Simulation summary

Ba3FeNb2O9 (P-3m1) by DFT (PBEsol) (remark: without LO-TO splitting) → highest Γ-point phonon frequency 735 cm-1
indium pyrosilicate (Fd-3m) by DFT (r2SCAN) → volume 10 Å3/atom; vs lab value: In2Si2O7 (C2/m): volume = 11.89 Å³/atom (300 K, diffraction)
Hf2ZrSe2Te4 (P3m1), -0.8% [11-20] uniaxial strain by DFT (r2SCAN) → DOS near EF (about ±0.2 eV) 0.156 states/eV per atom
ScIrGa2 (Cmcm), P = 1.5 GPa by HISS → DOS near EF (about ±0.2 eV) 0.430 states/eV per atom
PbMn2O6 (P-31m) by DFT (LDA) (remark: not the ground state) → theoretical electronic band gap 0.0 eV
BaCa2C3N6 (C2/m) by DFT (LDA) → enthalpy of formation -1.0 eV/atom
3R beta-CuCNS (R3m) by optPBE-vdW → volume 18 Å3/atom; vs lab value: CuCNS (Pbca): volume = 16.53 Å³/atom (diffraction)
IrCu3Al2 (Cmmm) by hybrid DFT (HSE06) (remark: without LO-TO splitting) → highest Γ-point phonon frequency 343 cm-1
BaPdZn2Sn (Imm2), P = 2 GPa by PET-MAD-S 1.6 (machine-learned potential) → volume 23 Å3/atom
CdZn3Se3Te (Cm) by hybrid DFT (HSE06) → theoretical electronic band gap 1.3 eV
Li2Al2SeS3 (C2) by HISS → theoretical Eg (direct) 4.745 eV, Hill shear modulus 24.28 GPa, Young's modulus (Voigt–Reuss–Hill average) 62.53 GPa, Hill-averaged Poisson ratio 0.288, polycrystalline longitudinal sound velocity 5.736 km/s, polycrystalline shear wave velocity 3.131 km/s
vanadium diboride (P63/mmc) by DFT (LDA) → DOS near EF (about ±0.4 eV) 0.226 states/eV per atom